{"formula": "Ba3Sc4O9", "sg": "#148", "xc": "hybrid DFT (HSE06)", "computed lowest direct bandgap [eV]": 5.377}
{"formula": "PbCdBr2I2", "sg": "#12", "case": "+3.38% shear, axes [010] and [001]", "xc": "PET-OMat-S+D3(BJ) (machine-learned potential)", "remark": "without LO-TO splitting", "highest Γ-point phonon frequency [1/cm]": 134}
{"formula": "Cu2MgSiSe2Te2", "sg": "C2", "xc": "DFT (r2SCAN)", "hole effective mass (harmonic mean over directions) [m_e]": 0.372}
{"formula": "Ba2HgIn", "sg": "Fm-3m", "xc": "DFT (r2SCAN)", "atomic volume [Å^3/atom]": 37.7}
{"formula": "ordered AuSeI0.25Br0.75", "sg": "#1", "xc": "DFT (r2SCAN)", "atomic volume [Å^3/atom]": 29.9}
{"formula": "Cs2PbCl4Br2", "sg": "I4/mmm", "xc": "hybrid DFT (HSE06)", "lowest zone-center optical phonon frequency (negative if imaginary) [1/cm]": 23.17}
{"formula": "Ba2Ca2SiGeSe8", "sg": "Pm", "xc": "DD-RSH-CAM", "computed band gap Eg [eV]": 3.23}
{"formula": "HgTe", "sg": "F-43m", "experiment": "volume 33.85 Å³/atom (diffraction)", "xc": "DFT-PBEsol", "atomic volume [Å^3/atom]": 34.5}